{"compound": "an isolated pair of neutral Ti and Zr atoms", "system": "lowest electronic state found, relative to the separate atoms", "method": "scalar-relativistic ωB97M-V", "remark": "not checked against measurements", "E_int at R = 1.2 Å [eV]": 44.54, "E_int at R = 1.3 Å [eV]": 26.84, "E_int at R = 1.4 Å [eV]": 15.48, "E_int at R = 1.5 Å [eV]": 8.304, "E_int at R = 1.6 Å [eV]": 3.955, "E_int at R = 1.8 Å [eV]": 0.077}
{"compound": "hydrolytic cleavage of the silicon–oxygen bond of the SiO2 model compound SiF3-OSi(OH)3 by H2O in an aqueous medium", "system": "pure water, 3 explicit water molecules added, via the associative pathway", "method": "DLPNO-CCSD(T)/CBS//B3LYP-D4 plus ωB97M-V/SMD solvation", "remark": "this method missed its lab check", "free energy of activation ΔG_act (25 °C, max. rise from reactants or any prior minimum) [kJ mol⁻¹]": 42.0, "log10(k_Eyring/s⁻¹) per bond at 25 °C in pure water": 5.4}
{"compound": "Mo", "space_group": "Im-3m", "system": "(110) surface", "method": "r²SCAN+rVV10//rev-vdW-DF2", "remark": "not checked against measurements", "workfunction [eV]": 4.69, "measured": "work function 4.95 eV ((110) face)"}
{"compound": "dissociative electron attachment to gas-phase FeI2(CO) producing FeI2⁻ and CO", "method": "ωB97M-V//ωB97X-D3(BJ)", "remark": "not checked against measurements", "reaction threshold energy from thermochemistry at 0 K [eV]": -1.99}
{"compound": "Cu", "space_group": "Fm-3m", "system": "Os on Cu's site at the extrinsic stacking fault on (111)", "method": "r2SCAN meta-GGA", "remark": "this method missed its lab check", "change in fault energy per 1% of sites, estimated for a dilute random solid solution [mJ/m²]": 3.8}
{"compound": "Si–Kr pair (neutral atoms, isolated)", "system": "lowest-energy state found, separate α and β spatial orbitals", "method": "scalar-relativistic LDA", "remark": "unlike r2SCAN's", "net number of unpaired spins at a separation of 0.6 Å": 2, "net number of unpaired spins at a separation of 0.7 Å": 2}
{"compound": "intermediate in the aqueous oxidation of the Si-H bond of Si(GeH3)2(SiH3)-H (a cluster model of SiGe) by H2O2", "system": "3 further explicit waters, etchant at 1 mol/L, multistep oxidation; at this point: adduct", "method": "B3LYP-D4/C-PCM", "length of the Si–H bond to the leaving group [angstrom]": 1.494, "interatomic distance between Si and O in the new bond [angstrom]": 1.956, "angle between the newly bound group and the leaving group at the reaction center [degrees]": 87}
{"compound": "a-Al2O3-coated a-InGaZnO4", "system": "O atom (bonded to 2 Al at 1.70 to 1.75 Å and 1 In at 2.15 Å; 0.5 Å into the amorphous InGaZnO4 from the interface) in a stack", "method": "PBEsol ΔSCF on HSE06 geometries", "remark": "atoms' shifts narrowly missed their lab check; one small model of the interface", "core-level shift (CLS) of O 1s from its mean binding energy at interior sites of the amorphous InGaZnO4 [eV]": -0.12, "initial-state component of the oxygen 1s chemical shift from the mean peak position inside the amorphous InGaZnO4 [eV]": -1.18, "core-hole screening contribution to the O 1s shift with respect to the average line in the interior of the amorphous InGaZnO4 [eV]": 1.06}
{"compound": "B4 zinc(II) oxide", "system": "Cd dopant on a Zn site (CdZn), neutral defects at 1e20 cm⁻³", "method": "r²SCAN + T-matrix and Boltzmann transport", "remark": "this method missed its lab check", "300 K lattice thermal conductivity k⊥c [W/m-K]": 32.4, "κph(300 K) along c [W/m-K]": 36.5}
{"compound": "gas-phase abstraction Ir(MeCp)(chd) + O → Ir(cyclo[C(CH2)CHCHCHCH])(chd) + OH", "system": "chd: 1,3-cyclohexadiene", "method": "PBE0-D3(BJ)//ωB97X-D3(BJ)", "remark": "the same calculation in ωB97M-V missed its lab check on activation energies; a lower saddle may exist", "activation enthalpy at 298 K relative to the separated reactants on the triplet surface [kJ mol⁻¹]": -16.3}
{"compound": "Hf3As2", "space_group": "Pnma", "system": "r2SCAN structure, axes b < c < a", "method": "r²SCAN + spin-orbit coupling", "ρλ along the a axis at constant λ [×10⁻¹⁶ Ω m²]": 39.7, "b-axis ρ₀λ figure of merit in the constant-mean-free-path approximation [×10⁻¹⁶ Ω m²]": 36.4, "ρ₀λ product along c (constant mean free path approximation) [×10⁻¹⁶ Ω m²]": 32.4, "resistivity × mean free path (constant MFP, based on direction-averaged conductivity) [×10⁻¹⁶ Ω m²]": 35.9}
{"compound": "tetragonal (P42/nmc) ZrO2 with uncompensated O vacancies on 6.25% of the O sites", "system": "no applied stress or strain, modeled with a Zr32O60 cell", "method": "DFT (PBEsol)", "remark": "the same calculation in r2SCAN+rVV10 missed its lab check", "mean static dielectric constant at fixed strain": 48.0, "smallest principal component of the clamped static dielectric tensor": 20.8, "ε2^S (static, ε1^S ≤ ε2^S ≤ ε3^S, principal values)": 61.1, "largest eigenvalue of the static dielectric tensor at fixed strain": 62.0}